BaMnWO6 (No. 149) by BEEF-vdW -> cell volume per atom 15.0 Å^3/atom
ordered In0.5Ga0.5P0.5Sb0.5 (No. 17), biaxial ε∥ = +2%, (001) plane by r2SCAN -> strain-induced change in total energy 5.574 meV atom⁻¹, mean in-plane stress (negative in compression) 1.635 GPa
InGa2BP4 (P-4m2) by PBEsol -> cell volume per atom 18.9 Å^3/atom
ordered Tl2Se2.5Te0.5 (No. 87), under 1.5 GPa by PET-OMat-S (machine-learned potential) -> cell volume per atom 27.6 Å^3/atom
ZrWN2 (No. 174), biaxial ε∥ = -2%, (0001) plane by PBEsol -> DOS within ~0.4 eV of EF 0.169 states/eV per atom, strain-induced change in total energy 18.55 meV atom⁻¹, mean in-plane stress (negative in compression) -12.78 GPa
ordered LiAl0.5Ga0.5Se2 (No. 82) by PBEsol -> bulk modulus K 39 GPa
Y4Au3Zn (No. 123), biaxial ε∥ = -3%, (001) plane by r2SCAN+SOC -> calculated electronic band gap 0.00 eV
GeSc2S2Te2 (No. 25) by PBEsol -> DOS within ~0.4 eV of EF 0.129 states/eV per atom
HfTaTi2O8 (No. 12), at the lattice parameters of HfTaNb2O8 by r2SCAN -> average nearest-neighbor distance ⟨dNN⟩ 2.006 Å, mean bond length between the Ti site and its 6 nearest neighbours 2.045 Å
CrPt4NiP (No. 123) by PBEsol+DMFT -> long-time d-shell moment in the paramagnet (maximum over sites) 3.599 Bohr magnetons, instantaneous d-shell moment (maximum over sites) 3.818 Bohr magnetons
HfRuGe (No. 62) by PET-OMat-S (machine-learned potential) -> lowest optical phonon frequency at Γ (imaginary shown as negative) 64.76 1/cm
fct CoPt, (001) plane strained biaxially by -2.25%, remaining dimensions unchanged by OFR2 -> net spin moment 1.09 μB/atom [lab value: unstrained CoPt (P4/mmm): net moment = 1.2 μB/atom]